Simulation summary

At the r2SCAN+rVV10 level, Ni2Ag2In5Bi (space group P3m1) shows a computed band gap of 0.00 eV.

At the r2SCAN+D3(BJ) level, Nb5O2 (space group I4/mmm) shows a computed band gap of 0.00 eV.

At the hybrid DFT (HSE06) level, a NH4At(110) slab (space group P-43m) (slab thickness = 12.3 Å) shows a computed band gap of 3.18 eV.

At the N12-SX level, the (110) surface of MgCuP (space group F-43m) (4.1 Å film) shows a computed band gap of 1.25 eV.

According to hybrid DFT (HSE06), Sn3CeS8 (space group Pm-3m) has a computed band gap of 0.00 eV.

At the hybrid DFT (HSE06) level, a (101)-cut slab of AuPtCa4 (≈12-Å-thick layer, film plane {111} in the underlying cubic frame, outermost Ca exchanged for Y) shows a computed band gap of 0.00 eV.

According to hybrid DFT (HSE06), a ZnCo3(11-20) slab (space group R-3m) (slab thickness = 3.8 Å) has a computed band gap of 0.00 eV.

According to WC, Zr3Mg (space group Fmmm) has a computed band gap of 0.00 eV.

At the hybrid DFT (HSE06) level, the (10-10) surface of Ta10Ge7 (space group P-31m) (13.4 Å film) shows a computed band gap of 0.00 eV.

At the HISS level, Ga6Co5Fe (space group Immm) shows a computed band gap of 0.00 eV.

At the AM05 level, the (010) surface of AgZnGaTe3 (space group Cm) (10.8 Å film) shows a computed band gap of 1.36 eV.

At the HISS level, a L12 In3Yb(111) slab (slab thickness = 5.3 Å) shows a computed band gap of 0.00 eV.

According to DFT-PBEsol, MoScB2 (space group Amm2) has a computed band gap of 0.00 eV.

According to HISS, an AgH3NBr(010) slab (space group P21/m) (slab thickness = 11.8 Å) has a computed band gap of 4.28 eV.

According to hybrid DFT (HSE06), an AuAsTe(100) slab (space group C2/m) (slab thickness = 5.9 Å) has a computed band gap of 0.00 eV.

According to DFT (r2SCAN), a MoTa(110) slab (space group I4/mmm) (slab thickness = 8.0 Å) has a computed band gap of 0.00 eV.

When bulk PbS (Fm-3m) is measured, the band gap is 0.41 eV (direct). According to DFT (LDA), a rock-salt PbS(110) slab (slab thickness = 6.3 Å) has a computed band gap of 0.00 eV.

At the DFT-PBEsol level, the (100) surface of Hf2TiGa2 (space group P4/mbm) (6.9 Å film) shows a computed band gap of 0.00 eV.

At the N12-SX level, a SnCu2S2Se(110) slab (space group Cmc21) (slab thickness = 5.8 Å) shows a computed band gap of 1.49 eV.

At the hybrid DFT (HSE06) level, SrBaGeS4 (space group P21/m) shows a computed band gap of 3.60 eV.

According to hybrid DFT (HSE06), PtNa2S2 (space group Cmc21) has a computed band gap of 2.25 eV.

According to DFT (r2SCAN), the (100) surface of CaRhSi (space group P4/nmm) (10.2 Å film) has a computed band gap of 0.00 eV.

According to DFT-PBEsol, an AlGa2Sb3(10-10) slab (space group P63mc) (slab thickness = 3.7 Å) has a computed band gap of 1.26 eV.

According to hybrid DFT (HSE06), an InKSe(001) slab (space group Cmcm) (slab thickness = 13.0 Å) has a computed band gap of 0.82 eV.

At the hybrid DFT (HSE06) level, an Al3AuY3Si2(10-10) slab (space group P-62m) (slab thickness = 6.0 Å) shows a computed band gap of 0.00 eV.

According to hybrid DFT (HSE06), Pt6SiGe (space group I-42m) has a computed band gap of 0.00 eV.

At the hybrid DFT (HSE06) level, the (101) surface of Ca5Ag4Zn (space group P4/mmm) (7.2 Å film) shows a computed band gap of 0.00 eV.

According to hybrid DFT (HSE06), a Zn2Pd5Mg(100) slab (space group I4/mmm) (slab thickness = 6.1 Å) has a computed band gap of 0.00 eV.

According to DFT-PBEsol, a (110)-cut slab of Al4Ni3Ru2Ti (about 8 Å thick, with silver in place of the outermost aluminum) has a computed band gap of 0.00 eV.

According to HISS, PdV7 (space group Im-3m) has a computed band gap of 0.00 eV.

Experimentally, bulk NbScO4 (monoclinic wolframite-type, P2/c) has a band gap of 4.8 eV (powder, UV-vis diffuse reflectance). At the hybrid DFT (HSE06) level, a monoclinic wolframite NbScO4(010) slab (slab thickness = 11.3 Å) shows a computed band gap of 5.29 eV.

According to hybrid DFT (HSE06), RbLiZnTe2 (space group I-4m2) has a computed band gap of 2.38 eV.